Calculated properties

Within hybrid DFT (HSE06), LuBiO₃ in No. 161 is found to have a calculated bandgap of 4.42 eV.
lithium ruthenate in No. 12 was studied in DFT (LDA) (remark: doubtful: it includes the strain energy of another functional's geometry), where its ΔE relative to the Immm configuration equals -27.75 meV per atom.
Rh₈CuNi in No. 123 (4 GPa) was studied in DFT (PBEsol), where its density of states N(E) averaged over approximately E_F ± 0.2 eV equals 1.336 states/eV per atom.
Pd₃Zn in No. 65 (same cell size and shape as Pd₃Au) was studied in TM, where its density of states N(E) averaged over approximately E_F ± 0.2 eV equals 0.916 states/eV per atom and its average electron speed at the Fermi level equals 3.657 10⁵ m/s.
When Fe3Al0.5Si0.5 (alloy, Fm-3m) is measured, the saturation moment per atom is 1.18 μB (spontaneous magnetisation at 300 K, vibrating sample magnetometer). Within DFT (r2SCAN), Fe6AlSi in R-3m is found to have a magnetic moment of 1.74 Bohr magnetons per atom.
Measurements on GeSe (Pnma) find a formation enthalpy of -50.3 kJ/mol (298.15 K). Within rev-vdW-DF2, germanium monoselenide in No. 186 is found to have a formation energy from the elements of -0.09 eV per atom.
Experimentally, NbC (Fm-3m) has a Debye temperature of 790 K (calorimetric, T³ term of the low-temperature heat capacity). niobium(IV) carbide in No. 71 was studied in DFT (r2SCAN), where its Debye temperature from elastic constants equals 758.6 K.
Cu2Sb-type manganese aluminum germanide in No. 129 (-1% uniaxial deformation along [100]) was studied in PBEsol+DMFT, where its largest long-lived d-shell local moment in the paramagnetic state equals 1.800 μB and its maximum equal-time d-shell moment equals 2.489 μB.